formula	symmetry	case	functional	remark	work function [eV]	experimental value
Ti5In	-	thin (010)-oriented layer, ~12 Å thick, outermost Ti replaced by Nb	r2SCAN meta-GGA	-	4.64	-
FeZn2	I41/amd	(001) surface, 16.3 Å film	HSEsol	doubtful	4.35	-
1T-PdSe2	P-3m1	(11-20) surface, 3.8 Å film	r2SCAN meta-GGA	-	4.55	PdSe2 (puckered pentagonal layered, Pbca): work function = 4.88 eV (film, 20 layers, Kelvin probe force microscopy)
Zr6CO2	-	thin (10-10)-oriented layer, around 15 Å in thickness, indices relative to the ordered structure's axes	HSE06 hybrid DFT	-	3.01	-
In2CuAu3Sn3	P3m1	(11-20) surface, 6.9 Å film	DFT (PBEsol)	-	4.37	-
V5W4Ru	-	thin (101)-oriented layer, thickness ≈ 9 Å, indexed as {510} in the underlying cubic cell, Nb substituted for the outermost V	r2SCAN meta-GGA	-	3.79	-
tetragonal RhCo	P4/mmm	(101) face, 10.5 Å thick film	r2SCAN meta-GGA	-	4.93	-
Sn3Se4	C2/m	(110) surface, 11.5 Å film	DFT-LDA	-	4.87	-
Y2Ni2Sn	-	thin (010)-oriented layer, thickness: approx. 11 Å	AM05	-	3.39	-
MgYPt2	Fm-3m	(110) surface, 4.7 Å film	HSE06 hybrid DFT	-	3.17	-
ThCr2Si2-type BaFe2As2	-	(101) face, 7.5 Å thick film	DFT (PBEsol)	-	3.18	BaFe2As2 (122-type iron arsenide, I4/mmm): work function = 1.8 eV ((001) face, photoemission spectroscopy)
SrRh2Zn	-	thin (11-20)-oriented layer, roughly 11 angstroms thick, using the ordered phase's crystallographic axes, outermost rhodium atoms replaced by ruthenium	DFT (PBEsol)	-	3.95	-
tetragonal Sc4PS4	I4/m	(110) face, 17.3 Å thick film	HSEsol	-	3.48	-
IrAlO4	Cmmm	(100) surface, 9.3 Å film	HSE06 hybrid DFT	-	7.72	-
Ga2AlB2As5	R3m	(11-20) surface, 5.6 Å film	r2SCAN meta-GGA	-	5.24	-
ThC	-	thin (001)-oriented layer, ~8 Å thick, outermost Th replaced by Zr	DFT (PBEsol)	-	4.16	-
rhombohedral Mg2In3	R-3m	(10-11) face, 11.5 Å thick film	r2SCAN+rVV10	-	3.83	-
monoclinic Ni3Si4	C2/m	(001) face, 9.0 Å thick film	HISS	-	4.45	-
TiPd4Al3	R-3m	(11-20) surface, 6.5 Å film	DFT (PBEsol)	-	4.62	-
Nb3WSe8	-	neutral Se vacancy (site 3 of 4) in a sheet, 36-atom cell	DFT (PBEsol)	-	5.28	-
In4Se3S	-	Cl substituting for S (site 2 of 2) in a sheet, 1 in 4	DFT (PBEsol)	-	4.12	-
orthorhombic Au2SnBi	Pmmn	(001) face, 7.8 Å thick film	HSE06 hybrid DFT	-	4.41	-
CePd2Si2	-	thin (100)-oriented layer, ~8 Å thick, outermost Ce replaced by Ca	DFT (PBEsol)	-	4.07	-
Hf2TiSe2Te4	-	As_Te (next to 3 Hf) in a sheet, 1 out of 12	v2-sregTM	-	5.31	-
Y3Pt2Ni	P21/m	(100) surface, 10.9 Å film	HSE06 hybrid DFT	-	2.95	-
rutile-type MoO2	-	(110) face, 13.9 Å thick film	DFT (PBEsol)	-	5.57	MoO2 (P21/c): work function = 5.9 eV (photoemission spectroscopy)
tetragonal Sc2FeAl4Ge2	I4/mmm	(001) face, 9.4 Å thick film	TM	-	3.42	-
tetragonal MgYSc	P4/nmm	(100) face, 5.0 Å thick film	v2-sregTM	-	3.25	-
trigonal SnTe2	P-3m1	(0001) face, 22.8 Å thick film	DFT (PBEsol)	-	4.98	-
TaAu	-	(101) film, about 12 Å thick ({111} on the underlying cubic axes), with Zr for the outermost Ta	HISS	-	4.19	-
Hf2ZrNi	P4/mmm	(110) surface, 6.7 Å film	DFT-LDA	-	4.05	-
monoclinic HfZrSe2Te2	Pm	2D sheet, 4-layer slab	rVV10	doubtful	5.07	-